Simulation summary

PBEsol0 run on PbTe (space group P63/mmc), +0.8% uniaxial strain along [11-20] finished: theoretical direct gap Eg,dir = 0.876 eV, strain energy Es = 0.266 meV atom⁻¹, σ (uniaxial, tension positive) = 0.313 GPa [measured: unstrained PbTe (rocksalt, Fm-3m): smallest direct gap 0.32 eV (300 K, direct)]
DFT-HSE06 run on rock-salt cadmium selenide, biaxially strained by -2.4% in the (110) plane (remark: doubtful) finished: theoretical direct gap Eg,dir = 1.704 eV [measured: unstrained CdSe (wurtzite, P63mc): band gap 1.73 eV]
DFT-HSE06 run on tetragonal Al2GaN3 (space group P4/nmm), biaxially strained by -2.4% in the (110) plane finished: theoretical direct gap Eg,dir = 3.792 eV [measured: Al2GaN3 (alloy, P63mc): band gap 4.87 eV (film, optical transmittance and reflectance)]
DD-RSH-CAM+SOC run on monoclinic AlGa2InO6 (space group Cm) finished: theoretical direct gap Eg,dir = 5.826 eV
MN12-SX run on α′-gallium(III) sulfide (space group Cc) finished: theoretical direct gap Eg,dir = 3.013 eV [measured: band gap 3.2 eV]
DFT-HSE06 run on CaSiO3 (space group Imma) finished: theoretical direct gap Eg,dir = 6.037 eV
DFT-HSE06 run on orthorhombic AlGaS2 (space group Pnma) finished: theoretical direct gap Eg,dir = 2.415 eV
optB88-vdW run on Ruddlesden-Popper Ba2SnO4 (space group I4/mmm), +1.6% biaxial strain in the (001) plane finished: theoretical direct gap Eg,dir = 2.435 eV